When Hg3Li8S7 (space group #12) is calculated with DFT-HSE06, the theoretical band gap is 2.72 eV.
We ran DFT-HSE06 on GaO4V (space group #227) and found that its theoretical band gap is 4.58 eV.
When Cu4InMn (space group #186) is calculated with DFT-r2SCAN, the theoretical band gap is 0.00 eV.
When Al3I13Na4 (space group #160) is calculated with DFT-PBE, the theoretical band gap is 3.40 eV.
When MgMnNa2Se4 (space group #11) is calculated with DFT-r2SCAN, the theoretical band gap is 0.00 eV.
When BiCmCl6 (space group P-3) is calculated with DFT-HSE06, the theoretical band gap is 4.73 eV.
We ran DFT-r2SCAN on Co2GeHf (space group #225) and found that its theoretical band gap is 0.00 eV.
We ran DFT-r2SCAN on CsKVF7 (space group Pmmn) and found that its theoretical band gap is 2.67 eV.
When Br2Pd3S4 (space group #12) is calculated with evGW0, the theoretical band gap is 1.17 eV.
When GeLu2Ni2 (space group #71) is calculated with DFT-r2SCAN, the theoretical band gap is 0.00 eV.
We ran r2SCAN0 on F6HfMg (space group #123) and found that its theoretical band gap is 8.69 eV.
When alpha-O6P2Zn (space group #15) is calculated with DFT-HSE06, the theoretical band gap is 7.08 eV.
We ran DFT-r2SCAN on AsMgMn (space group #189) and found that its theoretical band gap is 0.00 eV.
We ran DFT-r2SCAN on CuKS3Zr (space group #63) and found that its theoretical band gap is 0.85 eV. Experiment gives it a band gap of 1.4 eV (powder, diffuse reflectance).
We ran r2SCANh on Na2MgGeO4 (space group Pc) and found that its theoretical band gap is 4.96 eV.
When AuCl4Rb (space group #15) is calculated with HSE06 with spin-orbit coupling, the theoretical band gap is 3.16 eV. As measured, AuCl4Rb (C2/c) has an optical gap of 2.37 eV (layered ABX4 type, monoclinic, powder absorption spectroscopy).